Zn$_2$SeTe (space group Cm, monoclinic) by DFT (LDA) => computed band gap 0.79 eV; vs lab value: ZnSe0.5Te0.5 (alloy, F-43m): band gap 2.12 eV
Ba$_2$CuP$_2$O$_8$(001) surface (space group C2/m, monoclinic), thickness t = 13.2 Å by DFT (r2SCAN) (remark: not the ground state) => computed band gap 1.40 eV
CsVI3 (space group P63/mmc), (10-10) surface, 6.9 Å film by hybrid DFT (HSE06) (remark: not the ground state) => computed band gap 3.40 eV
RuPt$_4$Pd$_3$(100) surface (space group I4/mmm, tetragonal), thickness t = 3.9 Å by hybrid DFT (HSE06) => computed band gap 0.00 eV
Sc$_4$CSeS$_2$ (space group I4/mmm, tetragonal) by DFT (PBEsol) => computed band gap 0.00 eV
Cu$_2$GeTe$_3$(010) surface (space group Imm2, orthorhombic), thickness t = 18.8 Å by HSE12s => computed band gap 0.00 eV
Mg$_3$La$_3$Ir$_2$Au(10$\bar{1}$0) surface (space group P$\bar{6}$2m, hexagonal), thickness t = 19.6 Å by HISS => computed band gap 0.00 eV
La2IrRhAu (space group Pm) by DFT (r2SCAN) => computed band gap 0.00 eV
orthorhombic AgGaS$_2$ by r2SCANh => computed band gap 2.33 eV; vs lab value: AgGaS2 (Pna21): band gap 2.7 eV (nanostructure, 295 K, optical absorption)
GaB4AsP3Sb (space group P1) by hybrid DFT (HSE06) => computed band gap 1.62 eV
LaCuIn$_3$ (space group I4mm, tetragonal) by DFT (PBEsol) => computed band gap 0.00 eV
Nb3Mo2Ru (space group Cmmm), (010) surface, 13.5 Å film by hybrid DFT (HSE06) => computed band gap 0.00 eV
SmNi2Sb2 (space group P4/nmm) by DFT (r2SCAN) (remark: not the ground state) => computed band gap 0.00 eV
Cs$_2$GeCl$_5$Br(100) surface (space group I4mm, tetragonal), thickness t = 11.0 Å by hybrid DFT (HSE06) => computed band gap 3.32 eV
TlHClBr (space group Cm), (010) surface, 10.0 Å film by DFT (r2SCAN) => computed band gap 4.06 eV
PdAuAg(100) surface (space group C2, monoclinic), thickness t = 4.6 Å by DFT (PBEsol) => computed band gap 0.00 eV
MgHfZrAg, (110) film, ~9 Å thick, outermost Ag replaced by Zn by hybrid DFT (HSE06) => computed band gap 0.00 eV
Sc$_2$TiNbGe$_2$ (space group P$\bar{4}$m2, tetragonal) by DFT (r2SCAN) => computed band gap 0.00 eV
Co$_4$Ni(001) surface (space group Immm, orthorhombic), thickness t = 18.3 Å by GAM => computed band gap 0.00 eV
VSe$_2$H (space group R3m, rhombohedral), sheet, 2L by HSE06+D3(BJ) => computed band gap 1.70 eV
LaInO$_3$(010) surface (space group P2$_1$/m, monoclinic), thickness t = 4.1 Å by HISS+SOC => computed band gap 4.81 eV
Al$_3$Ga$_2$NP$_4$ (space group Imm2, orthorhombic) by HSE06@PBE => computed band gap 1.50 eV
HfVO4 (space group P21/c), (001) surface, 4.9 Å film by hybrid DFT (HSE06) => computed band gap 2.90 eV
AgCuAu2Sn2 (space group Cmme), (110) surface, 5.3 Å film by r2SCAN+SOC => computed band gap 0.00 eV
TiVMoPt(110) surface (space group F$\bar{4}$3m, cubic), thickness t = 4.3 Å by MS0 => computed band gap 0.00 eV
La$_3$GeN(100) surface (space group P4/mbm, tetragonal), thickness t = 3.5 Å by hybrid DFT (HSE06) => computed band gap 0.00 eV
KTlCu$_2$Cl$_4$(010) surface (space group I222, orthorhombic), thickness t = 7.4 Å by hybrid DFT (HSE06) (remark: doubtful: the cells may differ in a second way, such as a distortion that only some of them made, so their differences needn't come from the stated change) => computed band gap 4.01 eV
Ba$_5$Zn$_4$Cd$_2$ (space group Amm2, orthorhombic) by HSEsol+SOC => computed band gap 0.00 eV
VTe$_4$(100) surface (space group P4/mcc, tetragonal), thickness t = 19.1 Å by HISS+SOC => computed band gap 0.00 eV
TaIr (space group Pmma), (100) surface, 20.6 Å film by mBEEF => computed band gap 0.00 eV
Ba5AgZn4 (space group P4/mmm), (110) surface, 5.7 Å film by hybrid DFT (HSE06) => computed band gap 0.00 eV
Fe$_2$Pd$_8$Al(100) surface (space group C2/m, monoclinic), thickness t = 13.2 Å by hybrid DFT (HSE06) => computed band gap 0.00 eV